[GGA-PBE] hexagonal Ta3Nb2VN6 (P-6, #174), +0.5% strain applied along the [0001] axis: cell volume per atom = 11.2 Å³/atom
[r2SCAN meta-GGA] trigonal HfZrTiN3 (P3m1, #156): cell volume per atom = 11.1 Å³/atom
[DFT-LDA] monoclinic Be3CdO4 (Pm, #6): cell volume per atom = 9.1 Å³/atom
[MACE-MPA-0 (machine-learned potential)] orthorhombic ScPb2TaO6 (Pmm2, #25), Pmm2 ordering, 67% unlike pairs: cell volume per atom = 14.2 Å³/atom
[GGA-PBEsol] monoclinic magnesium metagermanate (MgGeO3) (C2/m, #12): cell volume per atom = 10.1 Å³/atom; vs lab value: MgGeO3 (C2/c): volume 10.88 Å³/atom (293 K, diffraction)
[r2SCAN meta-GGA] CsCl-type cesium iodide (Pm-3m, #221): cell volume per atom = 49.2 Å³/atom; vs lab value: volume 47.62 Å³/atom (diffraction)
[rev-vdW-DF2] trigonal Ag5Cu2Al5 (P3m1, #156): cell volume per atom = 15.9 Å³/atom
[MACE-MPA-0 (machine-learned potential)] cubic zirconium ditelluride (ZrTe2) (Pa-3, #205): cell volume per atom = 30.6 Å³/atom
[PET-OMat-S (machine-learned potential)] orthorhombic Ta3WO8 (Immm, #71), at 20 GPa: cell volume per atom = 11.3 Å³/atom
[GGA-PBEsol] monoclinic TaW6 (C2/m, #12), (001) in-plane biaxial strain of -1.2%: cell volume per atom = 15.7 Å³/atom
[PET-OMat-S (machine-learned potential)] trigonal TiSi2C3 (P3m1, #156), (0001) in-plane biaxial strain of -0.75%: cell volume per atom = 11.3 Å³/atom
[GGA-PBE] rhombohedral La2Ag4ZnGa (R-3m, #166): cell volume per atom = 22.9 Å³/atom
[PBE+D3(BJ)] TiPtSe2Te2 (P3m1), +0.75% biaxial strain in the (0001) plane: cell volume per atom = 23.1 Å³/atom
[MACE-MPA-0 (machine-learned potential)] orthorhombic TiMo (Cmmm, #65), +1% strain applied along the [001] axis: cell volume per atom = 16.0 Å³/atom
[r2SCAN+D3(BJ)] tetragonal GaAl3P2Sb2 (P-4m2, #115), (001) in-plane biaxial strain of +3%: cell volume per atom = 24.8 Å³/atom
[WC] monoclinic Pd3AgCu2Sn2 (Pm, #6), (001) in-plane biaxial strain of -0.8%: cell volume per atom = 15.6 Å³/atom
[GGA-PBE] hexagonal tin (Sn) (P6_3/mmc, #194): cell volume per atom = 36.4 Å³/atom; vs lab value: Sn (I41/amd): volume 27.06 Å³/atom (298 K, diffraction)
[PBE+U] tetragonal Ag2MnTiF8 (I-4, #82): cell volume per atom = 14.1 Å³/atom
[MACE-MPA-0 (machine-learned potential)] Ru2CoNi2Si10 (R3m), at 8 GPa: cell volume per atom = 13.4 Å³/atom
[GGA-PBE] alpha-NaS (P-62m), -1% uniaxial strain along [1-100]: cell volume per atom = 22.7 Å³/atom; vs lab value: unstrained NaS (R-3m): volume 26.23 Å³/atom (diffraction)
[GGA-PBEsol] tetragonal SrCoPO2 (P4/mmm, #123): cell volume per atom = 13.7 Å³/atom
[DFT-LDA] orthorhombic TiTaSi4 (Amm2, #38), (001) in-plane biaxial strain of +0.75%: cell volume per atom = 14.1 Å³/atom
[DFT-LDA] wurtzite GaSb (P63mc), -1.5% uniaxial strain along [11-20]: cell volume per atom = 27.3 Å³/atom
[r2SCAN meta-GGA] orthorhombic ZrGe2SiO8 (Cmm2, #35): cell volume per atom = 9.8 Å³/atom